{"formula": "zinc indium selenide", "sg": "P-42m, #111", "xc": "PET-OMat-S (machine-learned potential)", "remark": "without LO-TO splitting", "maximum zone-center phonon frequency (no LO-TO splitting) [cm^-1]": 202}
{"formula": "NiFe2Hf3", "sg": "P4/mmm, #123", "xc": "MACE-MPA-0 (machine-learned potential)", "remark": "without LO-TO splitting", "maximum zone-center phonon frequency (no LO-TO splitting) [cm^-1]": 197}
{"formula": "HgCd2MgTe4", "sg": "P2/m, #10", "xc": "r2SCAN", "remark": "without LO-TO splitting", "maximum zone-center phonon frequency (no LO-TO splitting) [cm^-1]": 187}
{"formula": "V2Os", "sg": "P-3m1", "case": "on the lattice of Nb2Os", "xc": "PBEsol", "remark": "without LO-TO splitting", "maximum zone-center phonon frequency (no LO-TO splitting) [cm^-1]": 210}
{"formula": "AlLaGe2", "sg": "P-3m1, #164", "xc": "PET-MAD-S 1.6 (machine-learned potential)", "remark": "without LO-TO splitting", "maximum zone-center phonon frequency (no LO-TO splitting) [cm^-1]": 284}
{"formula": "In2Cd2Zn3S8", "sg": "F222, #22", "case": "under biaxial strain of -3.6% in the (001) plane", "xc": "PET-OMat-S+D3(BJ) (machine-learned potential)", "remark": "without LO-TO splitting", "maximum zone-center phonon frequency (no LO-TO splitting) [cm^-1]": 340}
{"formula": "V2LuLaO8", "sg": "I-4m2, #119", "xc": "PBEsol", "remark": "without LO-TO splitting", "maximum zone-center phonon frequency (no LO-TO splitting) [cm^-1]": 900}
{"formula": "Zn2PtNiSr", "sg": "Cmcm, #63", "xc": "MACE-MPA-0 (machine-learned potential)", "remark": "without LO-TO splitting", "maximum zone-center phonon frequency (no LO-TO splitting) [cm^-1]": 196}
{"formula": "Ga2SbTe4", "sg": "I4/m, #87", "xc": "PET-OMAD-S (machine-learned potential)", "remark": "without LO-TO splitting", "maximum zone-center phonon frequency (no LO-TO splitting) [cm^-1]": 221}
{"formula": "BiCdTlCl6", "sg": "P312, #149", "xc": "PET-OMAD-S (machine-learned potential)", "remark": "without LO-TO splitting", "maximum zone-center phonon frequency (no LO-TO splitting) [cm^-1]": 242}
{"formula": "AuPdCa2", "sg": "Fm-3m, #225", "case": "under biaxial strain of -1% in the (110) plane", "xc": "PBEsol", "remark": "without LO-TO splitting", "maximum zone-center phonon frequency (no LO-TO splitting) [cm^-1]": 221}
{"formula": "W4Al", "sg": "I4/m, #87", "xc": "r2SCAN", "remark": "without LO-TO splitting", "maximum zone-center phonon frequency (no LO-TO splitting) [cm^-1]": 317}
{"formula": "PdLiKCl6", "sg": "P312, #149", "xc": "PET-OMat-S (machine-learned potential)", "remark": "without LO-TO splitting", "maximum zone-center phonon frequency (no LO-TO splitting) [cm^-1]": 331}
{"formula": "copper aluminum ditelluride", "sg": "R3m, #160", "case": "[1-100] axis strained by +4.5%, remaining dimensions unchanged", "xc": "HSE06", "remark": "without LO-TO splitting", "maximum zone-center phonon frequency (no LO-TO splitting) [cm^-1]": 371}
{"formula": "Sn2Ge3SiN8", "sg": "R3m, #160", "case": "+0.75% axial strain in the [0001] direction", "xc": "PBEsol", "remark": "without LO-TO splitting", "maximum zone-center phonon frequency (no LO-TO splitting) [cm^-1]": 868}
{"formula": "InCdLiSe3", "sg": "Cm, #8", "xc": "r2SCAN", "remark": "without LO-TO splitting", "maximum zone-center phonon frequency (no LO-TO splitting) [cm^-1]": 368}
{"formula": "Al2Ga2BAs5", "sg": "R3m, #160", "case": "under biaxial strain of +1.5% in the (10-10) plane", "xc": "PET-OMat-S+D3(BJ) (machine-learned potential)", "remark": "without LO-TO splitting", "maximum zone-center phonon frequency (no LO-TO splitting) [cm^-1]": 621}
{"formula": "V3TaC4", "sg": "Pm-3m, #221", "xc": "PET-OMAD-S (machine-learned potential)", "remark": "without LO-TO splitting", "maximum zone-center phonon frequency (no LO-TO splitting) [cm^-1]": 770}
{"formula": "NbGe2", "sg": "I4/mmm", "xc": "optB88-vdW", "remark": "without LO-TO splitting", "maximum zone-center phonon frequency (no LO-TO splitting) [cm^-1]": 201}
{"formula": "BeMg2S3", "sg": "Cc, #9", "case": "under +4.5% shear between [010] and [001]", "xc": "PBEsol", "remark": "without LO-TO splitting", "maximum zone-center phonon frequency (no LO-TO splitting) [cm^-1]": 529}
{"formula": "Ge3H12GaN", "sg": "R3m", "xc": "PET-MAD-S 1.6+D3(BJ) (machine-learned potential)", "remark": "without LO-TO splitting", "maximum zone-center phonon frequency (no LO-TO splitting) [cm^-1]": 2160}
{"formula": "SrGeNb2O8", "sg": "C2/m, #12", "xc": "N12", "remark": "without LO-TO splitting", "maximum zone-center phonon frequency (no LO-TO splitting) [cm^-1]": 925}
{"formula": "Heusler FeCo2Ge", "sg": "Fm-3m", "case": "-1.2% uniaxial strain along [110]", "xc": "HSE06", "remark": "without LO-TO splitting", "maximum zone-center phonon frequency (no LO-TO splitting) [cm^-1]": 260}
{"formula": "Zn2SSe", "sg": "P3m1", "case": "+1% biaxial strain in the (0001) plane", "xc": "PBEsol", "remark": "without LO-TO splitting", "maximum zone-center phonon frequency (no LO-TO splitting) [cm^-1]": 299}
{"formula": "In3Zr", "sg": "I4/mmm, #139", "case": "under biaxial strain of +2.4% in the (001) plane", "xc": "r2SCAN", "remark": "without LO-TO splitting", "maximum zone-center phonon frequency (no LO-TO splitting) [cm^-1]": 164}
{"formula": "PdP2O6", "sg": "Pmna, #53", "case": "[100] axis strained by +3%, remaining dimensions unchanged", "xc": "MACE-MPA-0 (machine-learned potential)", "remark": "without LO-TO splitting", "maximum zone-center phonon frequency (no LO-TO splitting) [cm^-1]": 1094}
{"formula": "RhAgSrH6", "sg": "F-43m, #216", "case": "same cell size and shape as CaAgRhH6", "xc": "PBEsol", "remark": "without LO-TO splitting", "maximum zone-center phonon frequency (no LO-TO splitting) [cm^-1]": 1902}
{"formula": "GaIn2ScN4", "sg": "Pmm2, #25", "xc": "HSE06", "remark": "without LO-TO splitting", "maximum zone-center phonon frequency (no LO-TO splitting) [cm^-1]": 632}
{"formula": "cubic perovskite strontium ferrate(IV)", "sg": "Pm-3m, #221", "case": "under biaxial strain of +3% in the (110) plane", "xc": "r2SCAN", "remark": "without LO-TO splitting", "maximum zone-center phonon frequency (no LO-TO splitting) [cm^-1]": 523, "measured": "unstrained SrFeO3 (cubic perovskite, Pm-3m): highest zone-centre phonon 559 cm⁻¹ (300 K, far-infrared ellipsometry)"}
{"formula": "Cu2Cd3Zr3", "sg": "P-62m, #189", "xc": "PET-OMAD-S (machine-learned potential)", "remark": "doubtful: it relaxed to a cell whose proportions differ from the given one's by over 8%; without LO-TO splitting", "maximum zone-center phonon frequency (no LO-TO splitting) [cm^-1]": 209}
{"formula": "ilmenite-type magnesium metagermanate", "sg": "R-3, #148", "case": "-2% axial strain in the [0001] direction", "xc": "PBEsol", "remark": "without LO-TO splitting", "maximum zone-center phonon frequency (no LO-TO splitting) [cm^-1]": 698, "measured": "unstrained MgGeO3 (R-3): highest zone-centre phonon 719 cm⁻¹ (powder, 293 K, Raman spectroscopy)"}
{"formula": "SnCdLi2Br6", "sg": "R3, #146", "case": "under biaxial strain of +0.75% in the (10-10) plane", "xc": "PBEsol", "remark": "without LO-TO splitting", "maximum zone-center phonon frequency (no LO-TO splitting) [cm^-1]": 238}